DFT results

formula & symmetry & system & functional & volume [Å³/atom] & experiment \\
\hline
monoclinic Cs2Tl3I2Br3 & C2/m & - & DFT (r2SCAN) & 45.0 & - \\
tetragonal Ta3Nb2Rh & P4/mmm & under biaxial strain of +1.5% in the (001) plane & DFT-PBEsol & 17.1 & - \\
GaAsS4 & I-4 & - & SCAN+rVV10 & 23.3 & - \\
monoclinic ZrSn3Se8 & Cm & - & rev-vdW-DF2 & 26.2 & - \\
trigonal Hf4SnS9Se & P3m1 & - & SevenNet-l3i5+D3(BJ) (machine-learned potential) & 22.0 & - \\
tetragonal SrCa2NP & P4/mmm & - & DFT-PBEsol & 21.9 & - \\
tetragonal Ba2Au6SiGe & P4mm & at p = 6 GPa & DFT (r2SCAN) & 21.6 & - \\
cubic Cu6SnMoS8 & F-43m & - & DFT (r2SCAN) & 19.6 & - \\
tetragonal RbLi2CrO4 & I-42m & NSP calculation & DFT-PBEsol & 13.0 & - \\
trigonal GaAl2N2As & P3m1 & under biaxial strain of +1.5% in the (10-10) plane & N12 & 13.6 & - \\
tetragonal MoCo4Al5 & P4/mmm & - & DFT-PBEsol & 12.0 & - \\
triclinic Cu2Ga4S6IBr & P1 & at p = 3 GPa & DFT (r2SCAN) & 20.9 & - \\
anti-CdCl2-type dicesium oxide & R-3m & - & PET-OMat-S (machine-learned potential) & 36.5 & volume 33.10 Å³/atom (diffraction) \\
SrAs2Se3S & P1 & P1 order with 54% unlike pairs & PET-MAD-S 1.6 (machine-learned potential) & 29.1 & - \\
pyrochlore calcium pyrotantalate & - & [110] axis strained uniaxially by +0.5% & DFT-PBEsol & 12.9 & unstrained Ca2Ta2O7 (Fd-3m): volume 12.67 Å³/atom (diffraction) \\
orthorhombic Ti2Pd2GeSi & Pmc21 & - & DFT-PBEsol & 14.8 & - \\
2H-niobium(IV) selenide & - & - & r2SCAN+D3(BJ) & 22.3 & volume 21.44 Å³/atom (diffraction) \\
trigonal Pb3SSe2 & P-3m1 & under biaxial strain of -1.5% in the (0001) plane & PET-MAD-S 1.6 (machine-learned potential) & 28.3 & - \\
WTiO4 & I41md & - & PET-MAD-S 1.6 (machine-learned potential) & 10.9 & - \\
hexagonal Ti6Ge2Ta & P-62m & - & r2SCAN-L & 17.1 & - \\
Co3Cu & P-6m2 & - & PET-OMat-S (machine-learned potential) & 11.1 & - \\
SrMnIrAs2 & F222 & -0.8% uniaxial strain along [001] & DFT-PBEsol & 19.2 & - \\
TiO2 & P63/mmc & - & DFT-PBEsol & 24.3 & TiO2 (P42/mnm): volume 10.41 Å³/atom (diffraction) \\
tetragonal MoPd7 & I4/mmm & under biaxial strain of -0.75% in the (100) plane & hybrid DFT (HSE06) & 14.7 & - \\